Simulation summary

According to DFT (PBEsol), CaSr4O5 [C2/m] has a volume of 16.3 Å³/atom.
According to DFT (PBEsol), Zr2NbSi2 [P4/mbm] ([110] axis strained uniaxially by -1.2%) has a volume of 17.2 Å³/atom.
As measured, In2Te3 (F-43m) at ambient pressure has a volume of 35.18 Å³/atom (diffraction). At the rVV10 level, Bi2Te3-type indium sesquitelluride (at 1 GPa) shows a volume of 31.4 Å³/atom.
Experiment gives Sr3V2O8 (R-3m) a volume of 14.10 Å³/atom (diffraction). According to r2SCAN meta-GGA, palmierite-type strontium orthovanadate has a volume of 14.1 Å³/atom.
At the DFT (PBEsol) level, Hg2Ge2As3P [C2] shows a volume of 24.5 Å³/atom.
At the DFT (PBEsol) level, MgCd2Te3 [C222] (C222 order with 27% unlike pairs) shows a volume of 30.0 Å³/atom.
At the DFT (PBEsol) level, Au2InBi2 [P6_3/mmc] shows a volume of 25.6 Å³/atom.
According to HSE06 hybrid DFT, Rb3CoH6 [Fm-3m] has a volume of 15.6 Å³/atom.
According to r2SCAN meta-GGA, WTeO6 [Cmmm] (under biaxial strain of +0.8% in the (100) plane) has a volume of 14.8 Å³/atom.
At the HSE06 hybrid DFT level, Ca5MnSe6 [C2/m] shows a volume of 25.3 Å³/atom.
At the MACE-MPA-0 (machine-learned potential) level, Yb4As2O [I4/mmm] shows a volume of 21.9 Å³/atom.
Measurements on Rb2O (Fm-3m) find a volume of 25.52 Å³/atom (diffraction). At the AM05 level, rubidium(I) oxide [I4_1/amd] shows a volume of 28.5 Å³/atom.